A (11-20) slab of ordered Hf0.5Zr0.5C (space group P-6m2) (6.7-Å-thick slab) was studied in r2SCAN, where its workfunction equals 3.60 eV. Within PBE, Te substituting for As in a sheet of As (1 in 32) (remark: doubtful) is found to have a workfunction of 4.06 eV. Within PBEsol, a (10-10) slab of h-ZrRuP (22.2-Å-thick slab) is found to have a workfunction of 3.57 eV. A free-standing 2D crystal of ordered Zr0.5Ti0.5Te2 (space group P2/m) (1-layer-thick film) was studied in LDA, where its workfunction equals 5.10 eV. Within PBEsol, the (001) surface of IrRu2NiGe2 (space group P-4m2) (12.5 Å film) is found to have a workfunction of 4.66 eV. The (100) surface of Rh2GeSi (space group Pmn21) (6.4 Å film) was studied in PBE, where its workfunction equals 4.60 eV. Within PBEsol, the (100) surface of Ta2W2CN3 (space group Imm2) (4.4 Å film) is found to have a workfunction of 4.30 eV. A (0001) film of Pb (about 15 Å thick, with Ge for the outermost Pb) was studied in r2SCAN, where its workfunction equals 4.48 eV. A (110) slab of Ni-Pt compound NiPt (~8 Å thick ({100} of the parent cubic lattice), outermost Pt replaced by Cu) was studied in PBE, where its workfunction equals 4.64 eV. Within PBE, a (11-20) slab of bismuth ruthenium oxide (BiRuO3) (space group R3c) (11.6-Å-thick slab) is found to have a workfunction of 4.66 eV. The (111) surface of Ag (space group Fm-3m) (7.2 Å film) was studied in PBE, where its workfunction equals 4.42 eV. In experiments on it, the work function is 4.62 eV (fcc, (111) face, 295 K, UPS secondary electron cut-off). A (111) slab of Zr (~10 Å thick) was studied in RPBE, where its workfunction equals 4.14 eV. Within PBE+D3(BJ), a sheet of TaMoS4 (space group Pmmn) (1 layer) is found to have a workfunction of 5.89 eV. A (111) slab of Ni-Pd compound Ni3Pd (~8 Å thick) was studied in PBE, where its workfunction equals 5.00 eV. Within PBEsol, a (110) slab of aluminum arsenide (AlAs) (~14 Å thick, outermost As replaced by N) is found to have a workfunction of 4.72 eV. A free-standing 2D crystal of HfPtSe2Te2 (space group Pm) (1-layer-thick film) was studied in PBE+D3(BJ) (remark: doubtful), where its workfunction equals 4.95 eV.